DFT results

WC run on Sr2CaMg6N6 in P-31m finished: heat of formation = -1.00 eV/atom
vdW-DF2 run on Sc2CuAl in P4/mmm, #123 finished: N(E) within ~0.2 eV of E_F = 0.748 states/eV per atom, ⟨v_F⟩ = 2.913 10⁵ m/s
DFT-LDA run on NaAg2YCl6 in R-3, #148 finished: heat of formation = -1.61 eV/atom
r2SCAN+D4 run on bixbyite indium sesquioxide, +1.2% (001) biaxial strain finished: direction-averaged optical dielectric constant = 4.365, zero-frequency electronic refractive index (directional average) = 2.089 [measured: unstrained In2O3 (Ia-3): electronic permittivity = 3.95; unstrained In2O3 (cubic, Tl2O3 type, Ia-3): refractive index = 2.08 (at 589.3 nm)]
HSE run on hexagonal niobium diboride finished: lowest optical-branch frequency at the BZ center (negative for an imaginary mode) = 430.4 cm-1
rev-vdW-DF2 run on 3R-tungsten disulphide in R3m, #160, at 2 gigapascals finished: mean atomic volume = 17.3 Å3/atom [measured: WS2 (R3m) at ambient pressure: volume = 17.74 Å³/atom (diffraction)]
SevenNet-l3i5 (machine-learned potential) run on GdScO2 in R-3m (remark: without LO-TO splitting) finished: highest optical phonon frequency at Γ = 585 cm-1
GGA-PBEsol run on Ga2SSe2 in I4_1md, #109 finished: mean atomic volume = 27.2 Å3/atom
HSE run on NaBVO4 in I-4, #82 finished: net magnetic moment μ = 0.14 Bohr magnetons per atom
DFT-LDA run on La2TaNbO8 in Cm (remark: doubtful) finished: harmonic average of the effective mass of holes over crystal directions = 2.571 m_e
HSE run on NiGaO3 in P63/mmc, -0.5% biaxial strain in the (11-20) plane finished: mean atomic volume = 10.0 Å3/atom
GGA-PBEsol run on ordered Ba0.5Sr0.5CuSF in P4mm, #99 finished: elastic tensor component C33 = 103.1 GPa, elastic tensor component C44 = 40.78 GPa, Poisson's ratio ν_H in the Hill approximation = 0.293, polycrystalline longitudinal elastic wave velocity v_l = 4.665 km s⁻¹, isotropic aggregate V_S = 2.524 km s⁻¹, Debye temperature derived from elastic moduli = 324.6 K